First-principles data

Calculations on LiF (uniaxial [001] strain of +1%) with WC yield a conduction-band effective mass of 0.88 m_0. Calculations on L12 ScAl3 in Pm-3m (-4.5% (110) biaxial strain, out-of-plane dimension fixed) with PET-OMAD-S (machine-learned potential) yield a strain energy of 50.66 meV/atom and an average in-plane stress (tensile positive) of -11.95 GPa. Calculations on PtCu3 in Pm-3m (+2.4% uniaxial strain along [001]) with r2SCAN (remark: without LO-TO splitting) yield a top zone-centre optical mode of 233 cm⁻¹. With PET-OMat-S (machine-learned potential), we obtain for Li5Sn2 in R-3m a ΔEf of -0.41 eV per atom. When it is measured, the formation enthalpy is -282 kJ/mol, or -0.417 eV/atom (δ). Calculations on TiTaW2 in P4mm with AM05 yield a density of states within about 0.2 eV of the Fermi energy of 1.098 states/eV per atom and an average Fermi velocity of 4.399 10⁵ m/s. Calculations on B2 MgLa in Pm-3m (uniaxial [001] strain of -2%) with PBE yield an atomic volume of 31.0 Å^3/atom. When unstrained MgLa (Pm-3m) is measured, the volume is 31.05 Å³/atom (diffraction). Calculations on rock-salt ScAs with PBEsol yield a bulk elastic modulus of 93 GPa. With PBE, we obtain for ZnIn2 in Fm-3m a lowest optical-branch frequency at the BZ center (negative for an imaginary mode) of 101.5 cm⁻¹. With PBE, we obtain for zinc-blende CdS in F-43m (at 8 GPa) a conduction-band effective mass of 0.13 m_0. Measurements on CdS (hexagonal, P63mc) at ambient pressure find an electron mass of 0.21 m_e. With PBEsol, we obtain for NbC in P63/mmc (remark: doubtful) an average Fermi velocity of 4.271 10⁵ m/s. With PBEsol, we obtain for hexagonal La2O3 (under an applied pressure of 10 GPa) a lowest optical-branch frequency at the BZ center (negative for an imaginary mode) of 117.5 cm⁻¹, a Tr(κL)/3 at room temperature of 11.48 W/(m·K), a lattice thermal conductivity κ⊥ (normal to c) at room temperature of 10.56 W/(m·K), a phonon thermal conductivity along the c-axis at room temperature of 13.34 W/(m·K) and a mean κ_lat of the monoisotopic crystal at room temperature of 11.49 W/(m·K). With rev-vdW-DF2, we obtain for rock-salt LaS ((001) plane strained biaxially by +2%) a density of states within about 0.2 eV of the Fermi energy of 0.612 states/eV per atom, an average Fermi velocity of 6.510 10⁵ m/s, a free-carrier plasma energy averaged over all directions of 5.530 eV, an in-plane Drude plasma frequency of 5.447 eV, a ħω_p,c of 5.693 eV and a (ρλ)_avg over directions of 11.53 10⁻¹⁶ Ω m².